Computed values

## anti-CdI2-type Ta2C, under 5 GPa pressure
GGA-PBE results
volume: 13.7 Å^3/atom
observed: Ta2C (P-3m1) at ambient pressure: volume = 13.77 Å³/atom (293 K, diffraction)

## InGaAlAs3 in Cm
GFN1-xTB (tight binding) results
volume: 23.6 Å^3/atom

## Hf3TiVN5 in Imm2
PET-MAD-S 1.6 (machine-learned potential) results
volume: 10.7 Å^3/atom

## TiSi2O6 in C222
GGA-PBEsol results
volume: 15.7 Å^3/atom

## NaInS2 in R-3m, +1.2% equibiaxial strain in (0001)
DFT-LDA results
volume: 20.5 Å^3/atom
observed: unstrained NaInS2 (R-3m): volume = 20.76 Å³/atom (diffraction)

## Zr2TaNb2N5 in R3m, -1.5% equibiaxial strain in (0001)
GGA-PBEsol results
volume: 10.8 Å^3/atom

## GaAlP2 in P3m1, +1.6% [0001] uniaxial strain
PET-MAD-S 1.6 (machine-learned potential) results
volume: 20.6 Å^3/atom

## Ga4Se3S in P3m1, -2.4% equibiaxial strain in (0001)
PBE+D3(BJ) results
volume: 22.9 Å^3/atom

## NiTa2O6 in P-1, -2% equibiaxial strain in (001)
PET-OMat-S (machine-learned potential) results
volume: 12.6 Å^3/atom
observed: unstrained NiTa2O6 (P42/mnm): volume = 11.33 Å³/atom (diffraction)

## VWN in P4/nmm
PET-OMAD-S (machine-learned potential) results
volume: 10.9 Å^3/atom

## SnGe in Fmmm
PET-OMAD-S (machine-learned potential) results
volume: 22.8 Å^3/atom

## Li3Ge in Fm-3m
MACE-MPA-0 (machine-learned potential) results
volume: 15.1 Å^3/atom

## Mg3Fe2Ga in Fd-3m
GGA-PBE results
volume: 17.1 Å^3/atom

## W3Mo5N8 in Pmm2, Pmm2-type order, 56% pairs of dissimilar atoms
r2SCAN meta-GGA results
volume: 10.0 Å^3/atom

## calcite-type GaBO3, +1.2% equibiaxial strain in (0001)
PET-MAD-S 1.6 (machine-learned potential) results
volume: 8.7 Å^3/atom
observed: unstrained GaBO3 (R-3c): volume = 8.53 Å³/atom (100 K, diffraction)

## Ba2YNbO6 in Fm-3m
GGA-PBEsol results
volume: 14.9 Å^3/atom
observed: volume = 14.99 Å³/atom (diffraction)

## BiVO4 in P4/nbm, -1% equibiaxial strain in (001)
GGA-PBEsol results
volume: 12.3 Å^3/atom
observed: unstrained BiVO4 (Pbcn): volume = 13.51 Å³/atom (diffraction)

## Nb4WSi5 in R-3m
PET-MAD-S 1.6 (machine-learned potential) results
volume: 16.6 Å^3/atom

## Zr3Al3C5 in P6_3/mmc
r2SCAN meta-GGA results
volume: 12.2 Å^3/atom

## InGaO3 in R3c
PET-OMAD-S (machine-learned potential) results
volume: 11.1 Å^3/atom
observed: InGaO3 (P63/mmc): volume = 11.42 Å³/atom (diffraction)

## WMoO6 in P2_1, +1.6% equibiaxial strain in (001)
GGA-PBEsol results
volume: 13.8 Å^3/atom

## zinc-blende ZnSe in F-43m
GGA-PBEsol results
volume: 22.4 Å^3/atom
observed: volume = 22.55 Å³/atom (diffraction)

## GdCo2Pb9 in P6/mmm
PBE+U results
volume: 28.5 Å^3/atom

## Mg2GeSiN4 in Pc, +1.5% [100] uniaxial strain
PET-OMat-S (machine-learned potential) results
volume: 11.6 Å^3/atom